{"compound": "K2AlO2F", "space_group": "P-3m1", "method": "DFT (r2SCAN)", "ρ_calc [g/cm^3]": 3.412, "average nearest-neighbour interatomic distance [Å]": 2.255, "lattice parameter a [Å]": 3.039, "lattice constant c [Å]": 9.502, "avg. NN distance at the Al site (6 neighbors) [Å]": 2.002}
{"compound": "monoclinic LaScGeO5", "space_group": "C2/c", "method": "DFT (r2SCAN)", "direction-averaged hole mass mh (harmonic mean) [m_e]": 1.125}
{"compound": "GeSbTe3", "space_group": "R3m", "system": "-1.6% uniaxial strain along [1-100]", "method": "DFT (r2SCAN)", "density of states within about 0.2 eV of the Fermi energy [states/eV per atom]": 0.446}
{"compound": "orthorhombic calcium lanthanum nickel silicide CaLaNi2Si4", "space_group": "Amm2", "system": "at a pressure of 4 GPa", "method": "PET-MAD-S 1.6 (machine-learned potential)", "frequency of the lowest Γ-point optical mode (negative values denote imaginary frequencies) [cm-1]": 89.89}
{"compound": "Nb3In", "space_group": "P4/mmm", "method": "hybrid DFT (HSE06)", "computed electronic band gap [eV]": 0.00, "expt.": "Nb3In (Pm-3n): band gap 0 eV (a metal, no gap)"}
{"compound": "Zr2AuZn", "space_group": "Cmmm", "method": "DFT (PBEsol)", "compression modulus [GPa]": 125}
{"compound": "orthorhombic intermetallic LaNi2Ga5", "space_group": "Immm", "method": "DFT (PBEsol)", "volume [Å³/atom]": 16.5}
{"compound": "tetragonal intermetallic Ta3Pd2", "space_group": "I4/mmm", "method": "DFT (PBEsol)", "ab-plane ρ × λ [10⁻¹⁶ Ω m²]": 7.675, "ρ0 × λ (∥ c) [10⁻¹⁶ Ω m²]": 18.15, "ν (Hill average)": 0.361}